1. cubic manganese cobalt boride (Mn2Co21B6) (space group Fm-3m): r2SCAN formation enthalpy -0.11 eV per atom
2. tetragonal Zr-In-Al compound ZrInAl (space group I41/amd): rev-vdW-DF2 formation enthalpy -0.41 eV per atom
3. monoclinic silver tin telluride (Ag3SnTe3) (space group P21/c): HSEsol formation enthalpy -0.11 eV per atom
4. AlB2-type zirconium diboride (space group P6/mmm): r2SCAN formation enthalpy -1.07 eV per atom [experiment: formation enthalpy -292.9 kJ/mol (298 K, vapour pressure)]
5. orthorhombic Sr-Au-Ga compound SrAuGa (space group Pnma): r2SCAN formation enthalpy -0.70 eV per atom
6. K14In4O13 (space group P21/c): r2SCAN+rVV10 formation enthalpy -1.57 eV per atom
7. Sc6MgRu5 (space group Immm): r2SCAN formation enthalpy -0.52 eV per atom
8. RuRh4 (space group R-3m): r2SCAN formation enthalpy 0.01 eV per atom
9. trigonal Ti3PO2 (space group P-3m1): r2SCAN formation enthalpy -1.97 eV per atom
10. kochkarite (Bi4PbTe7): HSE06+D3 formation enthalpy -0.29 eV per atom [experiment: formation enthalpy -253 kJ/mol (298 K)]
11. trigonal scandium tellurate (Sc2TeO6) (space group P321): HSE06 formation enthalpy -2.57 eV per atom
12. orthorhombic Co-Zn-Ga compound CoZnGa (space group Pmmm): r2SCAN formation enthalpy -0.14 eV per atom
13. orthorhombic vanadium cobalt boride (VCoB3) (space group Cmcm): r2SCAN formation enthalpy -0.60 eV per atom
14. orthorhombic BiSbTe (space group Pnma): HSE06 formation enthalpy -0.08 eV per atom
15. orthorhombic zirconium indium nitride (Zr3InN) (space group Cmcm): r2SCAN formation enthalpy -1.06 eV per atom
16. monoclinic cesium chromium telluride (CsCr2Te4) (space group P2/m): r2SCAN formation enthalpy -0.66 eV per atom